Simulation summary

Formula & Symmetry & System & measured & Functional & Remark & Result \\
\hline
Zn$_{2}$AlO$_{2}$N & Imm2 & (116) surface plane & - & r²SCAN & - & surface energy σ 1.6 J/m² \\
ZrNbB2 & Amm2 & - & - & r²SCAN & - & crystal density 6.86 g/cc; cohesive energy E$_{c}$ 6.91 eV atom⁻¹; density of states at the Fermi energy 0.347 per eV per atom \\
ZrMoMn intermetallic & Cmcm & (112) surface plane & - & r²SCAN & - & work function 3.7 eV \\
ordered Mg$_{0.25}$Cd$_{0.75}$O & P$\bar{4}$3m & - & - & r²SCAN & - & crystal density 5.85 g/cc; E$_{hull}$ (compound itself excluded from the hull) 111 meV per atom \\
Gd3AlTa12O36 & Cm & - & - & r²SCAN & the magnetic order is undecided & largest site-resolved magnetic moment 6.89 μ_B; magnetization 0.13 T; ferromagnetic stabilization energy relative to the lowest competing magnetic order 0.0 meV per magnetic atom \\
ordered Hf$_{0.5}$Zr$_{2.5}$Si$_{2}$ & P4/m & (201) surface plane & - & r²SCAN & - & work function 4.0 eV \\
AgGaSeS & Cc & - & AgGaSeS (alloy, I-42d): band gap 2.33 eV (nanostructure, UV-vis absorption edge extrapolation) & HSE06 & - & theoretical smallest direct band-gap energy E$_{g}$,dir 1.78 eV; theoretical fundamental gap including spin–orbit effects 1.75 eV; crystal density 5.13 g/cc; E$_{hull}$ (compound itself excluded from the hull) 4 meV per atom \\
Sr2GaN & Cmcm & - & - & HSE06 & - & magnetization M 0.0 Bohr magnetons per atom \\
Cu$_{2}$AlBS$_{4}$ & I$\bar{4}$ & - & - & r²SCAN & - & magnetization M 0.0 Bohr magnetons per atom \\
BaGa$_{4}$O$_{7}$ (barium gallium oxide) & C2/c & - & - & HSE06 & - & theoretical smallest direct band-gap energy E$_{g}$,dir 4.25 eV \\
Zn2GeTe4 & I-42m & - & - & r2SCAN+rVV10 & - & ionisation energy of a hydrogen-like donor 46.0 meV; a$_{B}$* of a hydrogen-like donor 13.4 Å; static dielectric constant for point-charge screening 11.7 \\
Pd$_{15}$InBi$_{4}$ intermetallic & P4/mmm & - & - & MS2 & - & theoretical E$_{g}$ 0.0 eV \\
Y$_{3}$SbTe$_{2}$ & P$\bar{3}$m1 & - & - & r2SCAN+rVV10 & - & crystal density 6.11 g/cc; E$_{hull}$ (compound itself excluded from the hull) 16 meV per atom; cohesive energy E$_{c}$ 5.00 eV atom⁻¹; density of states at the Fermi energy 0.48 per eV per atom \\
Sr$_{2}$Cu$_{2}$CoO$_{2}$S$_{2}$ & I4/mmm & - & - & HSE06 & - & theoretical E$_{g}$ 2.6 eV \\
Zn$_{2}$SiO$_{4}$-III & - & - & Zn2SiO4 (R-3): linear thermal expansion coefficient 3.2 10⁻⁶/K (ceramic, 293 to 1273 K) & r²SCAN & - & r2SCAN full-QHA average linear CTE at 300 K 2.3 10⁻⁶/K; r²SCAN fraction of the positive part of CTE(300 K) compensated by modes with γ$_{i}$ < 0 42 % \\
Fe$_{5}$Co$_{6}$Al intermetallic & Immm & (100) surface plane & - & RPBE & - & work function 4.7 eV \\